compound  space group  case  theory  remark  result  experiment
tetragonal TiHfCN  P4/mmm  (001) plane strained biaxially by +2%  PET-OMat-S (machine-learned potential)  without LO-TO splitting  highest Γ-point phonon frequency 586 cm⁻¹  -
TiGeSi  P2  at 12 GPa  r2SCAN+rVV10  -  mean atomic volume 13.8 Å³/atom  -
LuCr3Fe4O12  C2/m  -  PBE+U  -  largest single-site spin moment (m_max) 4.260 μ_B  -
Ni3ZnN  Pm-3m  -  PBE  -  D_calc 7.953 g cm⁻³; avg. NN distance r_NN 2.038 Å; a-axis length 3.764 Å; average N-site bond length (6 nearest neighbors) 1.882 Å  a = 3.756 Å (powder)
orthorhombic MgGeSb₂  Pna2₁  (001) plane strained biaxially by -0.5%  PET-OMat-S+D3(BJ) (machine-learned potential)  -  E_strain 0.386 meV atom⁻¹; mean biaxial stress (tension positive) -0.401 GPa  -
CaF2-type cobalt disilicide  -  (001) plane strained biaxially by +2%  SevenNet-l3i5 (machine-learned potential)  -  lowest q = 0 optical phonon frequency ν_opt (minus sign if imaginary) 276.2 cm⁻¹  -
24R-SiC  R3m  -1% biaxial strain in the (0001) plane  Tersoff (force field)  -  mean atomic volume 10.2 Å³/atom  unstrained SiC (24-layer polytype, R3m): volume 10.37 Å³/atom (diffraction)
orthorhombic Hf₃Zr₂CN₄  Immm  -  MACE-MPA-0 (machine-learned potential)  without LO-TO splitting  highest Γ-point phonon frequency 544 cm⁻¹  -
Ti2W5  Fmmm  -  PET-MAD-S 1.6 (machine-learned potential)  -  ΔH_f -0.05 eV per atom  -
TiCrCN  P4/mmm  -  LAK  not the ground state  mean atomic volume 9.8 Å³/atom  -
RhCo3Ni4Al8  P4/mmm  +2.4% uniaxial strain along [001]  r2SCAN  -  density of states within about 0.4 eV of the Fermi energy 0.480 states/eV per atom; E_strain 1.364 meV atom⁻¹; applied uniaxial stress (σ > 0 for tension) 1.784 GPa  -
cubic hafnium oxide  -  -  r2SCAN  doubtful: it includes the strain energy of another functional's geometry  ΔE (vs. Pca21 phase) 54.60 meV atom⁻¹  -
VFeN2  P-4m2  -  PBE  -  net magnetization 0.14 Bohr magnetons per atom  -
hexagonal WNbS₂Se₂  P6̄m2  -  PBE+D3(BJ)  -  ΔH_f -0.85 eV per atom  -
cubic pyrochlore calcium pyrotantalate  -  -  PBE  -  mean atomic volume 13.3 Å³/atom  volume 12.67 Å³/atom (diffraction)
PrOs4P12  Im-3  -  MACE-MPA-0 (machine-learned potential)  -  ΔH_f -0.61 eV per atom  -
β-Pb3P2O8  R-3m  +3% biaxial strain in the (11-20) plane  HSE06@PBE  -  theoretical minimum direct band gap 4.685 eV  -
orthorhombic Ag₂Tl₂AsCl  Pmn2₁  -  PET-MAD-S 1.6 (machine-learned potential)  -  mean atomic volume 28.0 Å³/atom  -
GaAlO3  R32  -2% biaxial strain in the (0001) plane  HSE06@PBE  -  theoretical minimum direct band gap 6.283 eV  GaAlO3 (alloy, R-3c): band gap 6.45 eV (film, XPS energy-loss onset)
MgZnAs2O7  C2  C2 order with 100% unlike pairs  PBEsol  doubtful: the cell's symmetry or starting geometry may have kept it from a lower structure  mean atomic volume 11.9 Å³/atom  -
orthorhombic CSi₅  Imm2  -  PBE  -  ΔH_f 0.13 eV per atom  -
monoclinic ordered NbSe₀.₂₅Te₁.₇₅  Pm  -  LDA  doubtful: it includes the strain energy of another functional's geometry  ΔH_f -0.50 eV per atom  -
Hf2VTiN4  Cmmm  -  PBE  -  density of states within about 0.2 eV of the Fermi energy 0.406 states/eV per atom; spin polarization near the Fermi level -6.09 %; largest single-site spin moment (m_max) 1.455 μ_B  -
trigonal PbSiP₂  P3m1  -  PET-MAD-S 1.6 (machine-learned potential)  without LO-TO splitting  highest Γ-point phonon frequency 506 cm⁻¹  -